We ran PBEsol on Bi2LiO6Ru in R3, No. 146 (remark: not the ground state) and found that its atomic volume is 12 Å³/atom. We ran r2SCAN-L on Mg6NSi2 in Fm-3m, No. 225 and found that its density of states within about 0.2 eV of the Fermi energy is 0.433 states/eV per atom. We ran HSE06+D3(BJ) on Se4SnTe in C2/m, No. 12 and found that its atomic volume is 25 Å³/atom. We ran PBEsol on AuZr3 in Pm-3n, No. 223 (constrained to the Ti3Au lattice) and found that its λ is 0.555 and its 300 K electron mean free path is 4.185 nm. When Pt4Si3SnTi4 in I-42m, No. 121 is calculated with PBEsol (remark: doubtful), the average electronic part of the relative permittivity is 18.59, the average lattice thermal conductivity at room temperature is 19.67 W/m·K, the κph(300 K) perpendicular to the c axis is 20.20 W/m·K, the c-axis component of the lattice thermal conductivity tensor at room temperature is 18.63 W/m·K, the average lattice thermal conductivity of the isotopically pure crystal at room temperature is 20.11 W/m·K and the n∞ (orientational average) is 4.312. When BGaLi2Se4 in I-4, No. 82 (constrained to the Li2GaBS4 lattice) is calculated with PBEsol, the calculated bandgap is 1.9 eV. When Ga6RhSr in P4/mmm, No. 123 is calculated with PBEsol, the density of states within about 0.2 eV of the Fermi energy is 0.320 states/eV per atom. When O3SiZn (C2/c) is measured, the volume is 11.05 Å³/atom (diffraction). We ran HSE06 on O3SiZn in Amm2, No. 38 and found that its atomic volume is 13 Å³/atom.